MgBa<sub>2</sub>Cl<sub>6</sub> [P-31m] / r²SCAN0 / net magnetic moment 0.00 μB per atom
rhombohedral GeTe / PBE / volume 28.2 Å³ per atom [measured: GeTe (Fm-3m): volume 27.27 Å³/atom (diffraction)]
ordered Zr<sub>0.5</sub>Ti<sub>0.5</sub>NCl [P2<sub>1</sub>/m] / r²SCAN+rVV10 / formation energy -1.98 eV per atom
Cr<sub>5</sub>Te<sub>8</sub> [P2/m] / r²SCAN / density 6.15 g/cm³ / energy above competing phases 51 meV/atom / cohesive energy 3.13 eV/atom / states at Fermi level 0.42 per eV per atom
Cs2HgI4 [P21/m] / HSE06 / calculated least direct gap 2.83 eV
Sr2(CN2)Cl2 [C2/m] / PBE / volume 21.7 Å³ per atom [measured: volume 20.98 Å³/atom (diffraction)]
CrAsO4 [I41md], start: r²SCAN / spin-polarised G₀W₀@r²SCAN / margin from the conduction edge up to the lowest empty d level by G0W0 from r2SCAN 1.45 eV
Ba3Tb2O5Cl2 [I4/mmm] / r²SCAN+rVV10 / bulk modulus 78 GPa
CuYOSe [R-3m] / r²SCAN+rVV10 / formation energy -2.18 eV per atom
KSbS<sub>2</sub> [Cc] / r²SCAN+rVV10 / strength of the strongest infrared line 245 km/mol per formula unit / strength per volume of all the infrared lines 11.88 km/mol per Å³ / share of the strongest infrared line in the strength of all 18 % / highest vibration at Γ, without the longitudinal shift 351 cm⁻¹
AcBiO3 [P4/nmm] / r²SCAN+rVV10 / calculated least direct gap 0.98 eV
InF<sub>3</sub> [R-3c] / PBE / density 4.34 g/cm³ / energy above competing phases -1651 meV/atom / cohesive energy 3.94 eV/atom [measured: density 4.39 g/cm³ (hexagonal, 298 K), cohesive energy 4.31 eV per atom (heats of formation)]